In2Sc5N7 (space group I4/mmm), -2.25% biaxial strain parallel to (001) by PBEsol -> length of lattice vector a 3.123 Å, c 32.40 Å, mass density 5.807 g cm⁻³, avg. NN distance rNN 2.208 Å, shortest In–neighbor distance in the first coordination shell 2.208 Å, first-shell In bond distance (max.) 2.390 Å
BaLa2FeO5 (space group P4/mbm) by PBE+U -> length of lattice vector a 6.908 Å, c 6.003 Å
Ti3SrBa2O9 (space group P4mm) by LDA -> length of lattice vector a 3.912 Å, c 11.78 Å, mass density 5.990 g cm⁻³, avg. NN distance rNN 2.088 Å, shortest O–neighbor distance in the first coordination shell 1.858 Å, first-shell O bond distance (max.) 2.064 Å
Ge2OF2 (space group C2/m), -1% biaxial strain parallel to (001) by r2SCAN+rVV10 -> length of lattice vector a 8.537 Å, c 4.785 Å, mass density 4.342 g cm⁻³, shortest Ge–neighbor distance in the first coordination shell 1.893 Å, out-of-plane strain ε⊥ for the (001) orientation 0.549 %
GaInO3 (space group Cm), -3% biaxial strain parallel to (100) by PBE -> length of lattice vector a 13.12 Å, b 3.129 Å, c 6.252 Å, mass density 6.204 g cm⁻³, avg. NN distance rNN 1.965 Å, shortest Ga–neighbor distance in the first coordination shell 1.895 Å
GaIn3Te2Se2 (space group P3m1) by PBE+D3(BJ) -> length of lattice vector a 4.114 Å, c 16.95 Å, mass density 5.529 g cm⁻³, avg. NN distance rNN 2.700 Å, shortest Ga–neighbor distance in the first coordination shell 2.625 Å, first-shell Ga bond distance (max.) 2.692 Å
InGaP2 (space group P3m1), +3% biaxial strain in the (0001) plane by PBE -> length of lattice vector a 4.163 Å, c 13.19 Å, mass density 4.134 g cm⁻³, avg. NN distance rNN 2.476 Å, shortest In–neighbor distance in the first coordination shell 2.564 Å, first-shell In bond distance (max.) 2.588 Å
zinc blende CdTe, uniaxial [111] strain of +2.4% by r2SCAN -> length of lattice vector a 6.582 Å, mass density 5.594 g cm⁻³, avg. NN distance rNN 2.846 Å, shortest Te–neighbor distance in the first coordination shell 2.846 Å, first-shell Te bond distance (max.) 2.864 Å, mean strain normal to the load axis -0.670 % [experimental value: unstrained CdTe (F-43m): a = 6.486 Å (300 K); unstrained CdTe (cubic, F-43m): density 5.85 g/cm³]
GeSb2Se4 (space group I-4m2), at 1 GPa by PBE -> length of lattice vector a 5.700 Å, c 11.24 Å, mass density 5.746 g cm⁻³, avg. NN distance rNN 2.819 Å, shortest Se–neighbor distance in the first coordination shell 2.779 Å, first-shell Se bond distance (max.) 2.853 Å
CaCdPF (space group P4/nmm) by rVV10 -> length of lattice vector a 4.141 Å, c 8.774 Å, mass density 4.470 g cm⁻³, avg. NN distance rNN 2.555 Å
InGaAl2P4 (space group R3m), -3% biaxial strain in the (0001) plane by PBEsol -> length of lattice vector a 3.814 Å, c 39.27 Å, mass density 3.649 g cm⁻³, avg. NN distance rNN 2.359 Å, shortest Al–neighbor distance in the first coordination shell 2.345 Å, first-shell Al bond distance (max.) 2.363 Å
Ag2Cu2PCl (space group P4mm) by LDA -> length of lattice vector a 4.037 Å, c 5.801 Å, mass density 7.188 g cm⁻³, avg. NN distance rNN 2.400 Å
SnMgO2 (space group Pm) by PBE -> length of lattice vector a 5.121 Å, b 3.607 Å, c 11.14 Å, mass density 4.239 g cm⁻³, avg. NN distance rNN 2.052 Å, cell angle beta (conventional cell) 91.95 °
rhombohedral TiBaO3 (space group R3m) by PBEsol -> length of lattice vector a 5.635 Å, c 6.923 Å, mass density 6.102 g cm⁻³, avg. NN distance rNN 2.064 Å [experimental value: a = 5.657, c = 6.957 Å (diffraction); TiBaO3 (perovskite, P4mm): density 6.02 g/cm³]
AlCuPt2 (space group P4/mmm), uniaxial [110] strain of +1.5% by LDA -> length of lattice vector a 3.954 Å, c 3.439 Å, mass density 14.84 g cm⁻³, avg. NN distance rNN 2.620 Å, shortest Pt–neighbor distance in the first coordination shell 2.620 Å, first-shell Pt bond distance (max.) 2.817 Å
Co3Fe5 (space group C2/m) by PBEsol -> length of lattice vector a 4.856 Å, b 7.910 Å, c 4.630 Å, mass density 8.642 g cm⁻³, avg. NN distance rNN 2.414 Å, cell angle beta (conventional cell) 99.80 °
B2 IrAl (space group Pm-3m), at 8 GPa by PBE -> length of lattice vector a 2.984 Å, mass density 13.70 g cm⁻³, avg. NN distance rNN 2.584 Å, shortest Ir–neighbor distance in the first coordination shell 2.584 Å, first-shell Ir bond distance (max.) 2.584 Å, relative volume variation -3.165 % [experimental value: IrAl (CsCl type, Pm-3m) at ambient pressure: a = 2.983 Å; IrAl (Pm-3m) at ambient pressure: density 13.709 g/cm³ (X-ray)]
Sn3HfO6 (space group P4/mmm) by PBEsol -> length of lattice vector a 4.096 Å, c 8.111 Å, mass density 7.696 g cm⁻³, avg. NN distance rNN 2.197 Å, shortest Hf–neighbor distance in the first coordination shell 2.048 Å, first-shell Hf bond distance (max.) 2.052 Å
NiSi2 (space group Fm-3m) by PBE -> length of lattice vector a 5.444 Å, mass density 4.729 g cm⁻³, avg. NN distance rNN 2.357 Å [experimental value: a = 5.393 Å (CaF2 type), density 4.83 g/cm³]
nevskite (BiSe), +0.5% biaxial strain parallel to (0001) by r2SCAN+D3(BJ) -> length of lattice vector a 4.235 Å, c 23.22 Å, mass density 7.952 g cm⁻³, avg. NN distance rNN 2.928 Å, shortest Se–neighbor distance in the first coordination shell 2.863 Å, first-shell Se bond distance (max.) 3.100 Å [experimental value: unstrained BiSe (P-3m1): a = 5.99 Å (298 K), density 7.98 g/cm³]
Ti2CaBaO6 (space group P4/mmm), -0.75% biaxial strain parallel to (001) by PBEsol -> length of lattice vector a 3.889 Å, c 7.854 Å, mass density 5.161 g cm⁻³, avg. NN distance rNN 2.094 Å, shortest Ti–neighbor distance in the first coordination shell 1.899 Å, first-shell Ti bond distance (max.) 2.028 Å
CoNi2TeO6 (space group R3) by PBE -> length of lattice vector a 5.160 Å, c 13.99 Å, mass density 6.177 g cm⁻³, avg. NN distance rNN 2.010 Å, shortest Ni–neighbor distance in the first coordination shell 2.034 Å, first-shell Ni bond distance (max.) 2.132 Å
NbTaLi2O6 (space group R3), uniaxial [11-20] strain of -1.2% by PBEsol -> length of lattice vector a 5.131 Å, c 13.84 Å, mass density 6.103 g cm⁻³, avg. NN distance rNN 1.924 Å, shortest Ta–neighbor distance in the first coordination shell 1.901 Å, first-shell Ta bond distance (max.) 2.096 Å
Ni3Co6GdAs5 (space group P63/mmc) by PBE+U -> length of lattice vector a 6.910 Å, c 10.33 Å